Task: estimate the r2SCAN result for MgZnCuInS4 in I-4 (remark: without LO-TO splitting).
Answer: top optical phonon 353 cm-1

Task: estimate the r2SCAN result for ordered In0.75Al0.25P0.5As0.5 in P3m1 (uniaxially strained by -4.5% along [1-100]) (remark: without LO-TO splitting).
Answer: top optical phonon 389 cm-1

Task: estimate the r2SCAN result for Sn3Pb3Si2 in P3m1 ((0001) biaxial strain, ε_∥ = +1%, ε_⊥ = 0) (remark: without LO-TO splitting).
Answer: top optical phonon 401 cm-1

Task: estimate the r2SCAN result for Hf3ZrSe8 in C2/m (remark: without LO-TO splitting).
Answer: top optical phonon 243 cm-1

Task: estimate the MACE-MPA-0 (machine-learned potential) result for Ag2HgSnS4 in I-42m (+1% uniaxial strain along [001], other dimensions held) (remark: without LO-TO splitting).
Answer: top optical phonon 295 cm-1

Q: What does vdW-DF-cx give for zircon-type hafnium silicate (remark: without LO-TO splitting)?
A: The top optical phonon is 1013 cm-1.
Experimentally, it has a highest zone-centre phonon of 1022 cm⁻¹ (powder, Raman spectroscopy).

Task: estimate the PET-OMAD-S+D3(BJ) (machine-learned potential) result for zinc-blende indium antimonide (uniaxially strained by +1% along [110]) (remark: without LO-TO splitting).
Answer: top optical phonon 183 cm-1
Experimentally, unstrained InSb (F-43m) has a highest zone-centre phonon of 184.8 cm⁻¹.

Q: What does PBEsol give for ordered Zn0.5Hg0.5Se in Cm (remark: without LO-TO splitting)?
A: The top optical phonon is 209 cm-1.

Q: What does PBEsol give for ZrTi2Ni3Si3 in P3m1 (remark: without LO-TO splitting)?
A: The top optical phonon is 359 cm-1.

Task: estimate the r2SCAN result for CdHg2Zn2S5 in R3m (remark: without LO-TO splitting).
Answer: top optical phonon 333 cm-1

Task: estimate the r2SCAN result for CdPdAu6 in I4/mmm (at 6 GPa) (remark: without LO-TO splitting).
Answer: top optical phonon 172 cm-1

Q: What does PBEsol give for Nb2Mo3 in C2/m (remark: without LO-TO splitting)?
A: The top optical phonon is 252 cm-1.